Simulation summary

We ran PBE on GaAl₂Sb₂As [P3m1] (+2% biaxial strain in the (10-10) plane) and found that its volume is 28.6 Å³/atom. When intermetallic RhPt₂ [P3̄m1] (+1.5% biaxial strain in the (0001) plane) is calculated with r2SCAN, the density of states within about 0.2 eV of the Fermi level is 1.800 states/eV per atom and the mean Fermi velocity is 3.648 10⁵ m/s. When BiIn₂GaO₆ (bismuth indium gallium oxide) [R3] is calculated with vdW-DF-cx (remark: doubtful: it includes the strain energy of another functional's geometry), the formation energy is -1.70 eV/atom. We ran PBEsol on B1 lanthanum nitride and found that its volume is 18.1 Å³/atom. In the lab, it shows a volume of 18.50 Å³/atom (diffraction). We ran HSE06 on a sheet of W2Se3Te and found that its theoretical smallest direct gap is 1.925 eV. When K6TaNbO16 [C2] is calculated with PBE, the formation energy is -1.45 eV/atom. We ran PBE on intermetallic Ta₄MoWCo₂ [P4/mmm] (+1.5% biaxial strain in the (110) plane) and found that its lattice constant a is 4.477 Å, its lattice constant c is 6.421 Å, its density is 14.48 g/cm³, its mean distance to the nearest neighbour is 2.753 Å, its shortest distance from Mo to its first shell of neighbours is 2.752 Å and its longest distance from Mo to its first shell of neighbours is 2.752 Å. We ran r2SCAN on PbSrSn2O6 [P4/mmm] and found that its lowest optical phonon at the zone centre (negative if imaginary) is -82.58 cm⁻¹. We ran PBE+rVV10L on a sheet of In6TeSSe4 (+0.8% uniaxial strain in its plane, at right angles to a shortest lattice vector) (remark: doubtful) and found that its ionization energy is 5.81 eV. When SnGe2SiO8 [Imm2] is calculated with MACE-MPA-0 (machine-learned potential), the formation energy is -1.98 eV/atom. We ran EAM (force field) on intermetallic CoPtNi₄Cu₂ [P3m1] (at 7.5 GPa) and found that its volume is 11.1 Å³/atom. When a 2D sheet of tin monoxide is calculated with PBE+D3, the ionization energy is 5.28 eV. When GaInAsSb [C2/m] is calculated with LDA, the density of states within about 0.2 eV of the Fermi level is 0.371 states/eV per atom and the mean Fermi velocity is 10.52 10⁵ m/s. When NiSnNb2O8 [C2/m] (+1% biaxial strain in the (001) plane) is calculated with PBE, the lattice constant a is 8.990 Å, the lattice constant b is 5.981 Å, the lattice constant c is 6.353 Å, the density is 4.778 g/cm³, the mean distance to the nearest neighbour is 1.885 Å and the shortest distance from O to its first shell of neighbours is 1.776 Å. We ran PBE on SiO2 [I41/amd] (remark: doubtful) and found that its energy relative to the P21 structure is 239.3 meV/atom. We ran PET-OMAD-S (machine-learned potential) on WSeO₆ [P4mm] and found that its elastic constant C44 is 38.84 GPa. We ran HSE06@PBE on SrPbZr₂O₆ (strontium lead zirconium oxide) [I4̄2m] and found that its theoretical smallest direct gap is 4.644 eV. When MnP₂FeO₆ [R3] (-1.5% biaxial strain in the (0001) plane) is calculated with PBE, the net magnetic moment is 0.10 μB/atom. When HfZrTi2Si2Ge2 [Pm] (-3% biaxial strain in the (100) plane) is calculated with PBE, the volume is 16.3 Å³/atom. When intermetallic W₂Co [Fmmm] (on the lattice of Fe2Co) is calculated with LDA (VWN), the density of states within about 0.2 eV of the Fermi level is 0.714 states/eV per atom and the mean Fermi velocity is 4.941 10⁵ m/s. We ran PBEsol on Zn5SSe4 [I-4m2] and found that its hole mass (harmonic mean over directions) is 0.245 m_e. When a 2D sheet of MoSTe is calculated with HSE06@PBE (remark: doubtful), the electron affinity is 4.40 eV. We ran PBEsol on Sr₂BiTaO₆ (strontium bismuth tantalum oxide) [Amm2] (+2% biaxial strain in the (010) plane) and found that its longest distance from Bi to its first shell of neighbours is 2.396 Å and its strain normal to the (010) plane is -1.677 %. We ran PW91 on yttrium nitride [Fm3̄m] (on the lattice of InN) (remark: doubtful) and found that its density of states within about 0.2 eV of the Fermi level is 0.021 states/eV per atom. When a 2D sheet of germanium monosulfide (on the lattice of GeSe) is calculated with HSE06@PBE, the ionization energy is 5.42 eV. We ran PBE on GaAl₆PAs₆ [Imm2] (+4.5% shear strain between [010] and [100]) and found that its mean distance to the nearest neighbour is 2.464 Å, its shortest distance from Al to its first shell of neighbours is 2.417 Å and its longest distance from Al to its first shell of neighbours is 2.478 Å. When hafnium monosilicide [P6₃/mmc] (at 3 GPa) is calculated with PBE, the lattice constant a is 3.696 Å, the lattice constant c is 6.636 Å, the density is 8.737 g/cm³, the mean distance to the nearest neighbour is 2.703 Å, the shortest distance from Hf to its first shell of neighbours is 2.703 Å and the longest distance from Hf to its first shell of neighbours is 2.703 Å. In experiments on HfSi (FeB type, Pnma) at ambient pressure, the density is 10.27 g/cm³. When MgSnSeTe [R3m] is calculated with PET-OMat-S (machine-learned potential) (remark: without LO-TO splitting), the highest zone-center phonon frequency is 217 cm-1. We ran HSE03 on VF2 [P42/mnm] (-0.5% biaxial strain in the (001) plane) and found that its net magnetic moment is 1.00 μB/atom. When cubic titanium dioxide [Fm3̄m] is calculated with LDA (VWN), the hole mass (harmonic mean over directions) is 0.575 m_e. Measurements on TiO2 (anatase, I41/amd) find a hole mass of 0.8 m_e. When 1T-titanium diselenide (at 6 GPa) is calculated with LDA, the lowest optical phonon at the zone centre (negative if imaginary) is 152.6 cm⁻¹. When CdZnTe₂ (cadmium zinc telluride) [P3m1] (-3% uniaxial strain along [11-20], other dimensions held) is calculated with PBE, the mean electron effective mass is 0.07 m_e.